DFT results

ZrSnI6 (P-31c, no. 163) was studied in r2SCAN+rVV10, where its cell volume per atom equals 41 A^3/atom.
Hf2Ni12P7 (P-6, no. 174) was studied in r²SCAN, where its cell volume per atom equals 12 A^3/atom.
Sr2Pt2Si (C2/c) was studied in r2SCAN+rVV10, where its cell volume per atom equals 23 A^3/atom.
TmRuSi (Pnma) was studied in r²SCAN, where its cell volume per atom equals 17 A^3/atom.
Cu12RuO4(PO4)3 (Cm, no. 8) was studied in r²SCAN, where its cell volume per atom equals 11 A^3/atom.
V3WSb4O20 (P2, no. 3) was studied in r2SCAN+rVV10, where its cell volume per atom equals 12 A^3/atom.
Within HSE06, K2ZrO3 (Pnma) is found to have a cell volume per atom of 18 A^3/atom. Experimentally, it has a volume of 18.20 Å³/atom (diffraction).
Within r2SCAN+rVV10, CeNdS2 (R-3m, no. 166) is found to have a cell volume per atom of 24 A^3/atom.